Within PET-OMat-S (machine-learned potential), Ta3Ru (Immm) is found to have a volume of 17.0 Å3/atom.
Within PET-OMat-S (machine-learned potential), NaScS2 (R3m) is found to have a volume of 20.7 Å3/atom.
Within LDA, A15 vanadium-gallium (+1.5% biaxial strain in the (001) plane) is found to have a volume of 12.9 Å3/atom.
Within SOGGA11, B3 beryllium selenide (at 20 GPa) is found to have a volume of 14.3 Å3/atom.
Zr2MoPt (Fm-3m) was studied in PBEsol, where its volume equals 17.8 Å3/atom.
Within PET-OMat-S (machine-learned potential), PdTe₂ (palladium ditelluride) (P3̄m1) is found to have a volume of 25.4 Å3/atom. In the lab, it shows a volume of 23.90 Å³/atom (113 K, diffraction).
Within rev-vdW-DF2, AuCuF₆ (R3̄) is found to have a volume of 13.4 Å3/atom.
LiYS₂ (P3̄m1) was studied in HSE06, where its volume equals 20.6 Å3/atom.